Simulation summary

## Ba2Ca2MnF10 (C2/m)
PBE+U results
highest spin magnetic moment among all atomic sites: 4.670 μ_B

## CaAlVO5 (P3_121)
PBE+U results
highest spin magnetic moment among all atomic sites: 0.000 μ_B

## MnFe2Al (I4/mmm)
LDA results
highest spin magnetic moment among all atomic sites: 1.975 μ_B

## GdNi12B6 (R-3m)
PBE+U results
highest spin magnetic moment among all atomic sites: 6.890 μ_B

## CrVO4-type PVO4, uniaxial [100] strain of -2.4%
r²SCAN results
remark: not the ground state
highest spin magnetic moment among all atomic sites: 1.890 μ_B
lab value: unstrained PVO4 (Cmcm): ordered moment = 0.8 μB (for V, 2 K, neutron powder diffraction)

## MnS (manganese sulfide) (R-3m), ε_biax = -3.6% in the (0001) plane
r²SCAN results
highest spin magnetic moment among all atomic sites: 4.219 μ_B
lab value: unstrained MnS (α, Fm-3m): ordered moment = 5 μB (for Mn, low temperature, neutron diffraction)

## rhombohedral chromium(III) selenide, ε_biax = +2.4% in the (0001) plane
optB86b-vdW results
highest spin magnetic moment among all atomic sites: 3.025 μ_B
lab value: unstrained Cr2Se3 (R-3): ordered moment = 2.6 μB (for Cr, 6.5 K, quoted from the magnetic structure study of Adachi et al.)

## Sr5Fe2BiO10 (I4/mmm)
r²SCAN results
highest spin magnetic moment among all atomic sites: 3.760 μ_B

## TiCr3Se6 (R3)
rev-vdW-DF2+U results
remark: doubtful
highest spin magnetic moment among all atomic sites: 3.180 μ_B

## rhombohedral BiFeO3 (R3c), at 10 GPa
PBEsol results
highest spin magnetic moment among all atomic sites: 3.236 μ_B
lab value: BiFeO3 (R3c) at ambient pressure: ordered moment = 3.75 μB (for Fe)

## Na2CoSi2O6 (Fdd2)
r²SCAN results
highest spin magnetic moment among all atomic sites: 2.650 μ_B

## Na6Li2Fe5O10 (Cm)
r²SCAN results
highest spin magnetic moment among all atomic sites: 3.600 μ_B

## TiVO4 (Pc), uniaxially strained by +1.5% along [001], zero transverse strain
LDA+U results
highest spin magnetic moment among all atomic sites: 1.015 μ_B

## SrMn2Sb2O8 (R-3)
r²SCAN results
highest spin magnetic moment among all atomic sites: 4.500 μ_B

## MnCdCl4, nanosheet
LDA+U results
highest spin magnetic moment among all atomic sites: 4.603 μ_B

## spinel manganese thiochromite
LDA+U results
remark: not the ground state
highest spin magnetic moment among all atomic sites: 4.205 μ_B
lab value: ordered moment = 4.7 μB (for Mn, at 4.2 K, by neutron diffraction)